First-principles data

Q: What does HSE give for a sheet of InS?
A: The calculated largest energy gap near the Fermi level is 2.684 eV and the calculated HOMO-LUMO energy gap ΔEHL is 2.684 eV.

Task: estimate the MEAM (force field) result for cubic CuPd3 [Pm-3m].
Answer: bulk modulus 185 GPa

Task: estimate the GGA-PBE result for Zn substituting for Hg (site 2 of 2) in a sheet of Hg6Si2O7 (16.7% Zn).
Answer: E_vac − E_CBM 3.6 eV

Task: estimate the GGA-PBEsol result for Ge substituting for Sn in A15 Zr3Sn (25% Ge-doped).
Answer: D(E) averaged from about 0.4 eV below to about 0.4 eV above EF 1.204 states/eV per atom

Q: What does MACE-MPA-0+D3(BJ) (machine-learned potential) give for Nb substituting for Ti (6-fold site) in HfTiO4 [Cm] (1 in 8)?
A: The substitution energy E_sub is 0.9 eV.

Task: estimate the DFT-LDA result for CuAu-ordered In0.5Ga0.5P [P-4m2].
Answer: calculated Eg 0.5 eV
Experimentally, In0.5Ga0.5P (phase not stated) has a band gap of 1.8 eV.

Task: estimate the WC result for orthorhombic nickel germanide [Pnma].
Answer: D(E) averaged from about 0.2 eV below to about 0.2 eV above EF 0.312 states/eV per atom

Task: estimate the PET-OMat-S+D3(BJ) (machine-learned potential) result for the (110) surface plane of thortveitite (scandium disilicate) [C2/m] (15.2 Å thick film).
Answer: surface energy per unit area 1.1 J m-2

Q: What does PBE+D3(BJ) give for rhombohedral BiSbSeTe2 [R3m]?
A: The lattice parameter a is 4.247 angstrom and the unit-cell parameter c is 29.23 angstrom.

Task: estimate the GGA-PBEsol result for a neutral missing Li atom in tetragonal LiCu3 [I4/mmm] (32-atom simulation cell, Li-rich chemical potentials).
Answer: defect formation enthalpy ΔHf 1.4 eV

Task: estimate the r²SCAN result for the (100) surface of WMo3 [C2/m] (13.3 Å film).
Answer: E_vac − EF 4.6 eV

Task: estimate the GGA-PBE result for the (11-20) surface of AlBN2 [R3m] (4.3 Å film).
Answer: nearest-neighbor distance averaged over all atoms 1.610 angstrom, distance between the top and bottom atomic planes of the slab 3.254 angstrom and shortest interatomic contact 1.437 angstrom

Task: estimate the GGA-PBEsol result for a neutral Nb-on-Mo antisite in orthorhombic NbMoB4 [Pmmm] (24-atom simulation cell).
Answer: D(E) averaged from about 0.4 eV below to about 0.4 eV above EF 0.390 states/eV per atom

Task: estimate the PBE+D3(BJ) result for a two-dimensional crystal of portlandite CaH2O2 (number of layers: 2).
Answer: cleaving energy 0.5 J m-2

Task: estimate the PBE+D3(BJ) result for stannite copper cadmium germanium selenide.
Answer: calculated largest energy gap near the Fermi level 0.237 eV and calculated HOMO-LUMO energy gap ΔEHL 0.000 eV
In experiments on Cu2CdGeSe4 (I-42m), the band gap is 1.29 eV (300 K).

Q: What does HSE give for a two-dimensional crystal of WTe2 (tungsten telluride)?
A: The IP is 5.0 eV.